Computed values

PET-OMat-S (machine-learned potential) run on hexagonal Sc2MnSiN4 (P-6m2, #187) finished: volume per atom = 11.6 A^3/atom
PET-MAD-S 1.6 (machine-learned potential) run on ε-Ag3Sn, +4.5% biaxial strain in the (010) plane, other dimensions held finished: strain energy = 34.33 meV atom⁻¹, mean biaxial stress (tension positive) = 5.789 GPa
DFT-PBEsol run on orthorhombic SRO (Imma, #74) finished: volume per atom = 11.9 A^3/atom [experiment: SrRuO3 (Pnma): volume 12.08 Å³/atom (diffraction)]
DFT-PBE run on hexagonal Li2AgF3 (P63/mcm, #193) (remark: doubtful) finished: harmonic mean of the directional hole effective masses = 1.317 m₀
DFT-PBE run on monoclinic Ta8Nb2B5 (C2/m, #12) (remark: doubtful: it includes the strain energy of another functional's geometry) finished: ΔHf = -0.39 eV per atom
DFT (LDA) run on rhombohedral NaCrSe2 (R-3m, #166) finished: lowest zone-centre optic mode frequency (negative when imaginary) = 137.3 cm⁻¹
PET-OMAD-S (machine-learned potential) run on trigonal YScAlN3 (P3m1, #156) finished: volume per atom = 11.2 A^3/atom
DFT-PBEsol run on trigonal Pb2GeSe3 (P-3m1, #164), P-3m1 order with 33% unlike pairs finished: unit-cell parameter a = 4.172 angstrom, c = 10.34 angstrom, calculated density = 7.711 g/cm3, average nearest-neighbor distance = 2.929 angstrom